Computed values

Mg4SeTe3 [I-42m], +1.6% biaxial strain in the (001) plane, other dimensions held by DD-RSH-CAM+SOC => computed min. direct gap 3.303 eV
PSn [C2/m] by RS-DDH => computed min. direct gap 0.590 eV
GeInSbTe4 [R3m], biaxially strained by -1% in the (0001) plane by SCAN (remark: doubtful: the gap is so narrow that the bands may be crossed or inverted) => computed min. direct gap 0.757 eV
Rb4HCl3 [Cmmm], at 4 GPa by M11 => computed min. direct gap 9.618 eV
AlC2KO6 [R-3] by HSE06 hybrid DFT => computed min. direct gap 7.072 eV
AgBr [P42/mnm] by sX-LDA => computed min. direct gap 2.454 eV; vs experimental value: AgBr (phase not stated): smallest direct gap 4.44 eV (4.2 K, exciton peak plus binding energy, optical absorption)
InAlSb2 [R3m] by HSE06 hybrid DFT => computed min. direct gap 1.065 eV
Cs2SiTe4Zn [I-42m] by GW (G₀W₀@PBE) => computed min. direct gap 2.718 eV
ordered In0.5Al0.5As0.75Sb0.25 [R3m], uniaxial [1-100] strain of +1% by HISS => computed min. direct gap 0.614 eV, elastic strain energy 0.799 meV/atom, uniaxial normal stress (compression negative) 0.967 GPa
AsB2P [P-4m2], P = 16 GPa by WC => computed min. direct gap 1.322 eV
ordered Ga0.2In0.8As [Cm] by HISS => computed min. direct gap 0.899 eV, hole effective mass m_h* harmonically averaged over directions 0.126 mₑ; vs experimental value: Ga0.2In0.8As (alloy, zinc blende, F-43m): band gap 0.51 eV (film, 300 K, photoluminescence)
S2Se4Zr3 [R3], uniaxial [0001] strain of -2% by HSE06+D3 => computed min. direct gap 1.919 eV, elastic strain energy 0.907 meV/atom, uniaxial normal stress (compression negative) -0.535 GPa
Ag2HISe [P2_1/m] by HSE06 hybrid DFT => computed min. direct gap 1.593 eV
Ca2AuAs [R3m], on the lattice of Ba2AuAs by GW (G₀W₀@r²SCAN) => computed min. direct gap 1.940 eV
O5Ta2 [Cmmm], biaxially strained by +3.6% in the (100) plane by DD-RSH-CAM+SOC => computed min. direct gap 5.013 eV; vs experimental value: unstrained O5Ta2 (Amm2): band gap 4.0 eV (powder, diffuse reflectance)
AuInS2 [R-3m] by HSE06 hybrid DFT => computed min. direct gap 2.139 eV
CdI2-type S2Si by HSE06+D3(BJ) => computed min. direct gap 2.881 eV
Ca2Cl2S [P-3m1] by vdW-DF3-opt2 => computed min. direct gap 4.062 eV
chalcopyrite Ga0.5Al0.5N, (001) plane strained biaxially by -2.25%, remaining dimensions unchanged by DD-r²SCANH => computed min. direct gap 5.278 eV
Sr2ZnO2Br2 [C2/m] by HSE06 hybrid DFT => computed min. direct gap 5.094 eV
BaP3 [C2/m], biaxially strained by +3% in the (100) plane by r²SCAN50 => computed min. direct gap 3.371 eV
AuGaTe2 [P1], +1% biaxial strain in the (001) plane, other dimensions held by HSE06+D3(BJ) => computed min. direct gap 1.326 eV
Rb2RuO2Cl4 [I4/mmm] by TASK => computed min. direct gap 1.831 eV
ordered Mg0.25Cd0.75S0.25Te0.75 [R3m] by TM => computed min. direct gap 0.703 eV